Zr$_{5}$CTe$_{3}$ [P2$_{1}$/m] (ISPIN = 1) was studied in r²SCAN, where its E$_{f}$ equals -0.82 eV per atom.
The (013) surface plane of Fe$_{2}$NiAl$_{3}$ [Pmmm] was studied in r²SCAN, where its work function φ equals 4.57 eV.
SrBe4SnO7 [P63mc] was studied in r²SCAN+rVV10, where its ε(0) equals 10.4.
Within r²SCAN, NiCo$_{3}$Sn$_{6}$Te$_{6}$ [R$\bar{3}$] (remark: the magnetic order is undecided) is found to have a max. atomic moment of 0.30 μ_B, a saturation magnetisation μ_0M_s of 0.03 T, an abs(P(E$_{F}$)) of 66 % and an energy of the lowest non-ferromagnetic order relative to the ferromagnetic state of 3 meV per magnetic atom.
alpha-Ti$_{3}$AlC$_{2}$ was studied in r²SCAN, where its K$_{0}$ equals 169 GPa. In the lab, it shows a bulk modulus of 165 GPa (sound velocities).
Within r²SCAN0, calcite-type GaBO$_{3}$ is found to have a calculated band gap of 7.82 eV.
Within r²SCAN+rVV10, the (0001) surface plane of HfP$_{2}$S$_{6}$ [R3] is found to have an E$_{vac}$ − E$_{VBM}$ (semilocal DFT) of 6.67 eV and an electron affinity E$_{ea}$ calculated with a semilocal XC functional of 4.50 eV.
Cs2Ba2Ca3H8S2 [I4/mmm] was studied in an estimate of Ce³⁺'s light (PBEsol ΔSCF and a learned potential's force constants), where its Ce(III) luminescence Stokes shift (est.) equals 0.71 eV and its estimated PL linewidth of each Ce(III) doublet component at T = 300 K equals 404 meV.
Within r²SCAN, Ni$_{8}$O$_{7}$ [Fm$\bar{3}$m] is found to have a D$_{calc}$ of 6.90 g/cm³, an E$_{hull}$ (compound itself excluded from the hull) of 105 meV atom⁻¹ and a cohesive energy (E$_{coh}$) of 4.78 eV per atom.
V$_{3}$O$_{7}$ [C2/m] was studied in r²SCAN (remark: the magnetic order is undecided), where its max. atomic moment equals 0.74 μ_B, its saturation magnetisation μ_0M_s equals 0.10 T, its abs(P(E$_{F}$)) equals 85 % and its energy of the lowest non-ferromagnetic order relative to the ferromagnetic state equals 1 meV per magnetic atom.
Within r²SCAN, Pd13Be11Ga2 [P4/mmm] is found to have an E$_{f}$ of -0.57 eV per atom.
Within r²SCAN, ordered In$_{0.5}$Ga$_{0.5}$As [I$\bar{4}$2d] is found to have a calculated smallest valence-to-conduction band separation at the same k-point of 0.45 eV. Measurements on In0.5Ga0.5As (alloy, F-43m) find a band gap of 0.81 eV.
A neutral missing O atom in InSiAsO$_{6}$ [P312] was studied in HSE06, where its vacancy-induced Δμ$_{tot}$ equals 0.00 μ_B.
Within DD-r²SCANH with spin-orbit coupling, ZnBeSi$_{2}$N$_{4}$ [Pc] is found to have a calculated band gap of 6.89 eV.
SnTa$_{2}$O$_{6}$ [Pnma] was studied in HSE06, where its E$_{f}$ equals -2.54 eV per atom.
Within r²SCAN, Ni$_{2}$Pt [I4$_{1}$/amd] is found to have a magnetic moment of 0.70 μ_B/atom.
Within r²SCAN+rVV10, Mn$_{4}$GaSe$_{8}$ [F$\bar{4}$3m] is found to have a magnetic moment of 1.15 μ_B/atom.
Within r²SCAN, Hf2Zr2TiC3N2 [Cm] is found to have a shear modulus G of 190 GPa and an E-modulus of 456 GPa.
The (10$\bar{1}$0) surface plane of Al$_{2}$S$_{3}$ [P31c] was studied in r²SCAN+rVV10, where its VBM depth below vacuum equals 6.54 eV.
Within r²SCAN+D4, matlockite-type BiOI is found to have a K$_{0}$ of 33 GPa.
Within r²SCAN+U, Ni$_{3}$PtO$_{8}$ [P4$_{3}$32] is found to have a K$_{0}$ of 117 GPa.
Within r²SCAN, NbO(AsO$_{4}$) [Pnma] is found to have an E$_{hull}$ (compound itself excluded from the hull) of -44 meV atom⁻¹.
Within r²SCAN, KBiSe$_{2}$ [R$\bar{3}$m] is found to have a r2SCAN-calculated ε$_{inf}$ of 8.20.
Within r²SCAN, ScZr$_{2}$O$_{4}$N [Cmcm] is found to have a magnetic moment of 0.00 μ_B/atom.